{"compound": "Pt", "space_group": "Fm-3m", "system": "+3% uniaxial strain along [111], other dimensions held", "method": "SCAN+rVV10", "DOS within ~0.2 eV of E_F [states/eV per atom]": 1.633, "mean Fermi speed [10⁵ m/s]": 4.574, "direction-averaged Drude plasma frequency [eV]": 9.152, "Drude ħω_p (ab-plane component) [eV]": 9.406, "c-axis unscreened plasma energy [eV]": 8.622, "ρ_0λ averaged over transport directions [10⁻¹⁶ Ω m²]": 3.607, "measured": "unstrained Pt (Fm-3m): plasma energy = 6.6 eV (300 K, infrared Drude fit), plasma energy = 5.15 eV (Drude fit by eye to infrared optical constants), plasma energy = 5.1 eV"}
{"compound": "TaTiGe", "space_group": "Fmmm", "method": "hybrid DFT (HSE06)", "atomic volume [Å3/atom]": 16}
{"compound": "TlInSeCl6", "space_group": "I-4", "method": "DFT (r2SCAN)", "remark": "without LO-TO splitting", "highest Γ-point phonon frequency [cm-1]": 290}
{"compound": "MgPb3S4", "space_group": "C2/m", "method": "hybrid DFT (HSE06)", "calculated band gap E_g [eV]": 1.3}
{"compound": "W3Te4S2", "space_group": "P1", "method": "hybrid DFT (HSE06)", "calculated band gap E_g [eV]": 1.3}
{"compound": "GaAl2N2As", "space_group": "I-4m2", "method": "DFT (PBEsol)", "single-crystal elastic constant C33 [GPa]": 174.9, "single-crystal elastic constant C44 [GPa]": 79.26, "direction-averaged Drude plasma frequency [eV]": 2.789, "Drude ħω_p (ab-plane component) [eV]": 3.372, "c-axis unscreened plasma energy [eV]": 0.773, "ρ_0λ averaged over transport directions [10⁻¹⁶ Ω m²]": 36.38}
{"compound": "CaPdAlGe", "space_group": "R3m", "method": "SCAN+rVV10", "remark": "doubtful: it includes the strain energy of another functional's geometry", "formation energy from the elements [eV atom⁻¹]": -0.7}
{"compound": "Ga2AlN3", "space_group": "I-4m2", "method": "B3LYP", "calculated direct band gap [eV]": 4.204, "measured": "Ga2AlN3 (alloy, P63mc): band gap = 4.09 eV (film, photoluminescence peak)"}
{"compound": "MgIrGa", "space_group": "I4mm", "system": "biaxially strained by +2% in the (001) plane", "method": "DFT (PBEsol)", "remark": "without LO-TO splitting", "highest Γ-point phonon frequency [cm-1]": 327}
{"compound": "SiPtO4", "space_group": "I41md", "method": "SG4", "calculated direct band gap [eV]": 1.177}
{"compound": "Pb2CdSnTe4", "space_group": "R3m", "method": "PET-OMat-S (machine-learned potential)", "minimum optical phonon frequency ω_min at the Γ point (imaginary modes negative) [cm-1]": 22.20}
{"compound": "Ca4SOF4", "space_group": "C2/m", "method": "MS1", "remark": "doubtful", "average electron effective mass [m_e]": 0.54}